SiC (P3m1)
functional: PW91
calculated band gap: 1.9 eV
measured: SiC (4H polytype, P63mc): band gap = 3.26 eV

ordered PdGe<sub>0.25</sub>Si<sub>0.75</sub> (Pm)
functional: GGA-PBE
electronic DOS in a window of about ±0.2 eV centered on the Fermi energy: 0.266 states/eV per atom

SnSb2Te4, sheet
functional: GGA-PBEsol
VBM depth below vacuum: 5.1 eV

CaSrSn<sub>2</sub>O<sub>6</sub> (P4/mmm)
functional: LDA
remark: doubtful
hole effective mass (harmonic mean over directions): 1.000 mₑ

Ga<sub>3</sub>AlP<sub>3</sub>As (Cm), (001)-plane biaxial strain: +0.8%
functional: GFN1-xTB (tight binding)
strain energy per atom: 0.869 meV/atom
average in-plane stress (tensile positive): 0.772 GPa

ordered W<sub>0.5</sub>Mo<sub>0.5</sub>O<sub>3</sub> (P4cc)
functional: LDA
calculated E<sub>g</sub>^dir: 0.787 eV

GdLaNi4 (F-43m)
functional: PET-OMat-S (machine-learned potential)
atomic volume: 16 Å³/atom

Hf5NbC4 (P-3m1)
functional: GGA-PBE
remark: doubtful: the k-mesh, or the interpolation on it, may be too coarse
electronic DOS in a window of about ±0.2 eV centered on the Fermi energy: 0.327 states/eV per atom

LiBiSn<sub>2</sub>O<sub>6</sub> (R3)
functional: SevenNet-0 (machine-learned potential)
E<sub>form</sub>: -1.6 eV per atom

Rh<sub>3</sub>Ag<sub>3</sub>Sb<sub>2</sub> (P4mm)
functional: MACE-MPA-0 (machine-learned potential)
Voigt–Reuss–Hill shear modulus: 33.85 GPa
VRH-averaged elastic modulus E: 91.93 GPa
elastic modulus C<sub>11</sub>: 163.0 GPa
elastic modulus C<sub>12</sub>: 96.46 GPa
elastic modulus C<sub>13</sub>: 86.13 GPa
elastic modulus C<sub>33</sub>: 123.1 GPa

CuFeV<sub>2</sub>O<sub>7</sub> (C2)
functional: GGA-PBEsol
min. Fe–1NN distance: 1.934 Å
longest Fe bond length in the first coordination shell: 2.041 Å

Ca2ZrPtO6 (C2/m)
functional: GGA-PBEsol
E<sub>form</sub>: -2.5 eV per atom

Nb2TiVO8 (Cm), -2.4% biaxial strain in the (001) plane
functional: HSE06
highest spin moment of any atom: 1.388 μB

EuPbTe<sub>2</sub> (R-3m)
functional: SevenNet-0 (machine-learned potential)
atomic volume: 36 Å³/atom

HfS<sub>2</sub>, ultrathin sheet
functional: HSEsol
E<sub>vac</sub> − E<sub>CBM</sub>: 4.9 eV

ordered In<sub>0.5</sub>Ga<sub>0.5</sub>N (P3m1), +1% uniaxial deformation along [0001]
functional: GFN1-xTB (tight binding)
strain energy per atom: 0.642 meV/atom
σ (uniaxial, tension positive): 1.396 GPa

Ta<sub>3</sub>CN<sub>2</sub> (Cm)
functional: GGA-PBEsol
electronic DOS in a window of about ±0.4 eV centered on the Fermi energy: 0.232 states/eV per atom
configurational energy (Amm2 ordering taken as zero): -0.112 meV/atom

H4NF (P63mc)
functional: LDA
conduction-band effective mass: 0.62 mₑ

TaSbS5 (I4mm)
functional: GGA-PBEsol
electronic DOS in a window of about ±0.2 eV centered on the Fermi energy: 0.428 states/eV per atom

NbWMo<sub>2</sub>S<sub>8</sub> (Pmm2), -1% uniaxial deformation along [010]
functional: rev-vdW-DF2
atomic volume: 18 Å³/atom

Mg2SSe (R3m)
functional: optB86b-vdW+U
atomic volume: 25 Å³/atom

rock-salt CaTe (Fm-3m)
functional: GGA-PBEsol
atomic volume: 31 Å³/atom
measured: volume = 31.93 Å³/atom (diffraction)

Ba<sub>2</sub>MnVSb<sub>4</sub> (I-4m2)
functional: MACE-MPA-0 (machine-learned potential)
remark: not the ground state
E<sub>form</sub>: -0.5 eV per atom

Nb2CSi (Pmmn), at 16 GPa
functional: GGA-PBEsol
electronic DOS in a window of about ±0.2 eV centered on the Fermi energy: 0.522 states/eV per atom